DFT results

1. Mg2Y6Ga3Si [I4mm]: GGA-PBEsol bulk modulus 61 GPa
2. wurtzite MgSe [P6_3mc]: PET-OMAD-S (machine-learned potential) bulk modulus 49 GPa; vs expt.: MgSe (Fm-3m): bulk modulus 62.8 GPa (powder, energy-dispersive X-ray diffraction under pressure)
3. InAl6P4Sb3 [Cm]: PET-OMat-S+D3(BJ) (machine-learned potential) bulk modulus 66 GPa
4. BaCa2ZnO4 [Cmmm]: rigid-ion Morse (force field) bulk modulus 103 GPa